{"compound": "GaMg", "space_group": "C2/m, No. 12", "system": "uniaxially strained by +0.8% along [001]", "experimental value": "unstrained GaMg (I41/a): volume 19.16 Å³/atom (diffraction)", "method": "GGA-PBEsol", "volume [Å³/atom]": 19.0}